DFT results

monoclinic AlGaO3 (Cm, #8), +3% uniaxial strain along [001], other dimensions held; HSE06@PBE; calculated band gap 4.66 eV; vs experiment: AlGaO3 (alloy, R-3c): band gap 6.45 eV (film, XPS energy-loss onset)
monoclinic Ba2O6SbV (Pm, #6); DFT (PBEsol); calculated band gap 0.00 eV
tetragonal NbO5P (P4/nmm, #129), +4.5% shear strain between [001] and [100]; DFT (PBE); calculated band gap 3.26 eV
tetragonal S2Ti (I-42d, #122), at 1 GPa; DFT (r2SCAN); calculated band gap 1.54 eV; vs experiment: S2Ti (P-3m1): band gap 0.3 eV (give or take 0.1, an indirect gap, at an unstated temperature, by angle-resolved photoemission, on a nearly stoichiometric sample)
orthorhombic ordered Na2MgSe0.5S1.5 (Fmm2, #42), +4.5% uniaxial strain along [010]; GW (G0W0@PBE); calculated band gap 4.14 eV
hexagonal ClLi (P63mc, #186), +1.5% shear strain between [0001] and [11-20]; DFT (PBEsol); calculated band gap 5.84 eV; vs experiment: unstrained ClLi (NaCl structure, Fm-3m): band gap 9.5 eV (approximate value)
orthorhombic ordered Sn0.5Si0.5O2 (Cmmm, #65); PBE0; calculated band gap 4.81 eV
LuAlO3 (Imma), +3% shear strain between [100] and [010]; DFT (PBEsol); calculated band gap 4.50 eV
B3 AlP, -0.75% uniaxial strain along [001]; hybrid DFT (HSE06); calculated band gap 2.25 eV; vs experiment: unstrained AlP (F-43m): band gap 2.45 eV (300 K, indirect)
orthorhombic AsGa4NP2 (Amm2, #38), at 8 GPa; revTPSS; calculated band gap 0.00 eV
monoclinic B2Co2MnNi (Cm, #8); BLYP; calculated band gap 0.00 eV
Hf2ZrTiN4 (C2/m), +4.5% shear strain between [001] and [010]; DFT-LDA; calculated band gap 0.00 eV
tetragonal AlNaTe2 (I4/mcm, #140), at 1 GPa; DFT (PBE); calculated band gap 1.39 eV
Au2AgPb (P-6m2), at 0.5 GPa; DFT (PBE); calculated band gap 0.00 eV
cubic ordered Ge0.5Sn0.5O2 (F-43m, #216); DFT (PBEsol); calculated band gap 2.04 eV
hexagonal ordered Ni2Si0.5Ge0.5 (P-6m2, #187); DFT (PBE); calculated band gap 0.00 eV
tetragonal MgSe2 (I4/mmm, #139); PBE+D3(BJ); calculated band gap 0.00 eV
Cd2AsBr (P3m1); rSCAN; calculated band gap 0.00 eV
monoclinic Br2NbSe2 (C2/m, #12); GW (G0W0@PBE); calculated band gap 1.27 eV
monoclinic Pd2PtSi4W (Pm, #6); BLYP; calculated band gap 0.00 eV
SrIn2P2 (P63/mmc); HSE06@PBE; calculated band gap 1.01 eV
Y2GeSiO7 (Cm), -1.5% uniaxial strain along [001]; HSE06@PBE; calculated band gap 6.15 eV
NaAgCl2 (P-3m1); DFT (r2SCAN); calculated band gap 2.16 eV
monoclinic Ag2CO3 (P21/m, #11), +4.5% biaxial strain in the (100) plane, other dimensions held; DFT (PBEsol); calculated band gap 0.57 eV; vs experiment: Ag2CO3 (P21/m): optical gap 2.36 eV (from a Tauc plot for an indirect gap, at an unstated temperature, by diffuse reflectance, on a powder)
LaIrSi3 (I4mm); LDA (VWN); calculated band gap 0.00 eV; vs experiment: band gap 0 eV (a metal, no gap)
Hf3Mo3C2N4 (P-3m1); vdW-DF-C09; calculated band gap 0.00 eV
rhombohedral Co3PtRh (R3m, #160), +0.8% biaxial strain in the (0001) plane; DFT-LDA; calculated band gap 0.00 eV
orthorhombic ordered Ta1.5Nb0.5Se8I (F222, #22), +1% uniaxial strain along [001]; DFT (PBEsol); calculated band gap 0.21 eV
tetragonal Ba2BiO6Y (P4/mmm, #123); HSEsol; calculated band gap 1.85 eV
Sn2SSe3 (P3m1), +2% biaxial strain in the (0001) plane; GW (G0W0@PBE) (remark: doubtful); calculated band gap 0.85 eV
monoclinic Ge2N4Si (P21/m, #11); DFT-LDA; calculated band gap 2.95 eV
tetragonal Ca2CuO4Sb (P4/mmm, #123), at 10 GPa; DFT (PBE); calculated band gap 0.00 eV